Calculated properties

1. Mg2S4Zr (No. 12): MACE-MPA-0 (machine-learned potential) shear modulus (Hill average) 21.56 GPa, Young's modulus (Hill average) 54.77 GPa, highest zone-centre vibration of the computed cell 358.0 cm⁻¹, Poisson's ratio (Hill average) 0.270, longitudinal speed of sound in a polycrystal 5.030 km/s, transverse speed of sound in a polycrystal 2.822 km/s
2. Ir2VW (No. 123): PET-OMat-S (machine-learned potential) formation energy -0.39 eV per atom
3. AlHgIrTi (No. 216): TASK calculated band gap 0.00 eV
4. MgSn2Y (No. 123): GGA-PBEsol resistivity at 300 K 16.6 μΩ cm
5. IrMo7 (No. 139): HSE formation energy 0.08 eV per atom
6. Br6CsGeSc (No. 149), shear strain of +1.5% between the [11-20] and [0001] directions: r²SCAN (remark: without LO-TO splitting) highest zone-center phonon frequency 253 cm⁻¹
7. InLa3O (No. 123): GGA-PBEsol resistivity times mean free path, ρλ (in the basal plane) 10.61 10⁻¹⁶ Ω m², resistivity times mean free path, ρλ (along c) 22.01 10⁻¹⁶ Ω m², Poisson's ratio (Hill average) 0.291, longitudinal speed of sound in a polycrystal 3.811 km/s, transverse speed of sound in a polycrystal 2.069 km/s, elastic Debye temperature 235.4 K
8. ScGe2SbS5 (Cm): r²SCAN formation energy -0.75 eV per atom
9. N5W3Zr2 (No. 187): GGA-PBEsol bulk modulus 326 GPa
10. S2Se4Sn2Ti (No. 164): HSE06+D3(BJ) volume 22.4 Å³ per atom
11. CuNiSi2Ti (No. 119): GGA-PBEsol density of states within about 0.2 eV of the Fermi level 0.379 states/eV per atom, shear modulus (Hill average) 68.17 GPa, Young's modulus (Hill average) 180.3 GPa, elastic constant C11 210.4 GPa, elastic constant C12 137.6 GPa, elastic constant C13 138.0 GPa
12. tetragonal BrH4N, uniaxial strain ε = +0.75% along [100]: HSE06+D3 calculated smallest direct gap 5.647 eV, energy relative to the unstrained cell -0.018 meV/atom, uniaxial stress, positive in tension 0.155 GPa
13. Ag3AuSc4 (No. 123): MS0 density of states within about 0.2 eV of the Fermi level 0.617 states/eV per atom
14. IrRh2V3 (No. 12): r²SCAN volume 13.5 Å³ per atom
15. Ca4ClPTe2 (No. 139): AK13 (remark: doubtful) hole mass (harmonic mean over directions) 1.412 m_e
16. TaNbMn (Ima2): MS0 density of states within about 0.4 eV of the Fermi level 0.979 states/eV per atom, energy of mixing from Nb2Mn and Ta2Mn in the I4/mcm structure 33.92 meV/atom
17. In3Ga (I4/mmm): optB88-vdW density of states within about 0.2 eV of the Fermi level 0.492 states/eV per atom
18. CoCu4Nb (No. 216): MS-B86bl density of states within about 0.2 eV of the Fermi level 0.410 states/eV per atom
19. Ga2SbSe2Te2 (No. 8): GGA-PBEsol formation energy -0.23 eV per atom
20. CuSn (No. 63): r²SCAN density of states within about 0.2 eV of the Fermi level 0.314 states/eV per atom, mean Fermi velocity 11.63 10⁵ m/s, Drude plasma energy (mean over directions) 8.402 eV, resistivity times mean free path, ρλ (mean over directions) 9.011 10⁻¹⁶ Ω m², energy relative to the P63/mmc structure 83.64 meV/atom
21. MgHf2C (P63/mmc): GGA-PBEsol elastic constant C44 15.73 GPa, Poisson's ratio (Hill average) 0.318
22. Bi2CaO6Sn (No. 146): SCAN+rVV10 volume 14.6 Å³ per atom
23. AsBSi2 (No. 122), external pressure of 3 GPa: r2SCAN0 calculated band gap 1.35 eV
24. ordered AlAs0.2Sb0.8 (No. 160), external pressure of 1.5 GPa: PET-MAD-S 1.6 (machine-learned potential) (remark: without LO-TO splitting) highest zone-center phonon frequency 363 cm⁻¹
25. CaSO4 (Cmcm): DFT-LDA volume 13.0 Å³ per atom [experiment: volume 12.73 Å³/atom (diffraction)]
26. In3Sr2Zn (No. 8): r²SCAN resistivity at 300 K 34.0 μΩ cm
27. Z-phase CrNNb, uniaxial strain ε = -2% along [001]: r²SCAN volume 11.0 Å³ per atom [experiment: unstrained CrNNb (P4/nmm): volume 11.36 Å³/atom (diffraction)]
28. chalcopyrite ZnGeAs2 (I-42d), -3% uniaxial strain along [100], other dimensions held: r²SCAN lowest optical phonon at the zone centre (negative if imaginary) 71.83 cm⁻¹
29. Br6Cs2Zr (No. 164): WC (remark: doubtful) hole mass (harmonic mean over directions) 1.473 m_e
30. CuMg5Y (No. 123): r²SCAN formation energy -0.04 eV per atom
31. MgSSe3Zn3 (No. 25): r²SCAN mean electronic relative permittivity 5.567, long-wavelength refractive index (mean over directions) 2.360
32. CoFeGaV (No. 216): SCAN density of states within about 0.2 eV of the Fermi level 0.523 states/eV per atom, mean Fermi velocity 2.179 10⁵ m/s, spin polarisation near the Fermi level 80.63 %, largest spin moment on one atom 0.905 μB